Calculated properties

| Compound | Space group | Case | Method | Remark | Result | measured |
|---|---|---|---|---|---|---|
| GaAl3N4 | P3m1 | uniaxial strain ε = +0.8% along [0001] | PBE0 | - | calculated energy band gap 5.5 eV | Al0.75Ga0.25N (alloy, wurtzite, P63mc): band gap 5.25 eV (film, 300 K, deep-UV photoluminescence) |
| In4O4SeTe | C2/m | at the lattice parameters of Bi4O4SeTe | GGA-PBE | - | mean distance to the closest neighbouring atom 2.482 angstrom; ⟨d⟩ from the In site to its 4 NNs 2.245 angstrom | - |
| rock-salt VH | Fm-3m | - | GGA-PBEsol | doubtful: the cell is unstable against strain in DFT | elastic stiffness c11 199.8 GPa; elastic stiffness c12 222.8 GPa; elastic stiffness c44 -28.51 GPa | - |
| Mo3VS8 | Pmm2 | - | PBE+D3(BJ) | - | cell parameter a 3.148 angstrom; cell length b 11.86 angstrom; c-axis length 5.458 angstrom; calculated density 4.850 g/cm3; mean distance to the closest neighbouring atom 2.374 angstrom; minimum first-shell distance around V 2.338 angstrom | - |
| SrMnNO2 | P4/mmm | - | PET-OMat-S (machine-learned potential) | - | lowest q = 0 optical phonon frequency ν_opt (minus sign if imaginary) 116.8 1/cm | - |
| Rb2VW3O12 | Cm | - | PBE+U | - | calculated band gap on the k-point mesh, which may exceed the true gap (0 if below 0.1 eV) 1.53 eV | - |
| CuBaGaF6 | P312 | - | r2SCAN+D3(BJ) | doubtful: it includes the strain energy of another functional's geometry | E_f -2.9 eV atom⁻¹ | - |
| titanium orthosilicate (TiSiO4) | C2 | - | revPBE | - | calculated energy band gap 3.8 eV | - |
| Li2Co3NbO8 | R-3m | - | GGA-PBE | - | E_f -1.7 eV atom⁻¹ | - |
| BiPb2TaO6 | Pmm2 | - | r²SCAN | - | E_f -1.8 eV atom⁻¹ | - |
| open-framework silicon (Si24) | Cmcm | - | LDA (VWN) | - | calculated Eg^dir 0.499 eV | smallest direct gap 1.51 eV (single crystal, optical absorption) |
| NbOS | Cmmm | P = 3 GPa | GGA-PBE | - | cell parameter a 6.741 angstrom; cell length b 8.569 angstrom; c-axis length 3.190 angstrom; calculated density 5.082 g/cm3; mean distance to the closest neighbouring atom 2.180 angstrom; minimum first-shell distance around O 2.043 angstrom | - |
| Ta3Te4 | C2/m | - | GGA-PBE | - | volume per atom 24 Å³ per atom | - |
| Zn2GeSiN4 | Pc | +0.5% biaxial strain in the (100) plane | HSE06@PBE | - | calculated Eg^dir 3.843 eV | - |
| Ta3NbSe10 | Cm | - | MACE-MPA-0 (machine-learned potential) | - | volume per atom 28 Å³ per atom | - |
| TaVO5 | P21/m | +2.4% biaxial strain in the (001) plane, other dimensions held | GGA-PBEsol | - | me* 2.53 mₑ | - |
| NbSiC2 | P63mc | - | r²SCAN | - | density of states within about 0.2 eV of the Fermi energy 0.388 states/eV per atom | - |
| TiNb2MoN4 | P3m1 | (11-20) biaxial strain, ε = -0.5% | GGA-PBE | - | volume per atom 10 Å³ per atom | - |
| Cd4HgTe5 | R3m | - | GGA-PBEsol | - | lowest q = 0 optical phonon frequency ν_opt (minus sign if imaginary) 18.56 1/cm | - |
| BaSb2 | P21/m | - | GGA-PBEsol | - | cell parameter a 5.189 angstrom; cell length b 4.393 angstrom; c-axis length 9.151 angstrom; calculated density 6.192 g/cm3; mean distance to the closest neighbouring atom 3.114 angstrom; β (conventional cell) 101.7 degrees | - |
| Si3Ge3N8 | Pm | +0.75% biaxial strain in the (010) plane | GGA-PBEsol | - | cell parameter a 7.903 angstrom; cell length b 2.996 angstrom; c-axis length 7.931 angstrom; calculated density 4.215 g/cm3; mean distance to the closest neighbouring atom 1.775 angstrom; minimum first-shell distance around Si 1.736 angstrom | - |
| body-centered cubic cobalt | - | - | GGA-PBE | - | density of states within about 0.2 eV of the Fermi energy 1.476 states/eV per atom; Fermi-surface average of vF 3.271 10⁵ m/s; spin polarization ratio near the Fermi energy -79.83 %; largest on-site spin moment 1.812 Bohr magnetons | Co (Im-3m): ordered moment 1.7 μB (film, for Co) |
| WMoN2 | P-6m2 | (0001) biaxial strain, ε = +2% | GGA-PBE | - | cell parameter a 2.930 angstrom; c-axis length 5.695 angstrom; calculated density 12.07 g/cm3; mean distance to the closest neighbouring atom 2.196 angstrom; minimum first-shell distance around W 2.181 angstrom; first-shell W bond distance (max.) 2.181 angstrom | - |
| ZnCr2Te4 | Fd-3m | - | PET-OMat-S (machine-learned potential) | - | E_f -0.3 eV atom⁻¹ | - |